## L12 MnNi3 in Pm-3m
DFT-PBEsol results
density: 8.910 g/cm³
mean distance to the nearest neighbour: 2.478 Å
lattice constant a: 3.505 Å
mean distance from Mn to its 12 nearest neighbours: 2.478 Å
measured: a = 3.59 Å (295 K)

## ordered TaZrInAl₀.₅Ga₀.₅ in P4mm, 2/2 SL
DFT-r2SCAN results
density: 9.526 g/cm³
mean distance to the nearest neighbour: 2.890 Å
lattice constant a: 2.991 Å
lattice constant c: 33.93 Å
mean distance from Al to its 12 nearest neighbours: 2.925 Å
mean distance from Ga to its 12 nearest neighbours: 2.899 Å

## HfV₂MoN₂ in Imm2
DFT-r2SCAN results
density: 9.396 g/cm³
mean distance to the nearest neighbour: 2.069 Å
lattice constant a: 4.254 Å
lattice constant b: 4.257 Å
lattice constant c: 7.893 Å
mean distance from Hf to its 3 nearest neighbours: 2.128 Å

## MnFeCo6Ga4 in Cmmm, 2 + 2 superlattice
DFT-PBEsol results
density: 8.968 g/cm³
mean distance to the nearest neighbour: 2.435 Å
lattice constant a: 3.976 Å
lattice constant b: 11.94 Å
lattice constant c: 11.59 Å
mean distance from Mn to its 14 nearest neighbours: 2.615 Å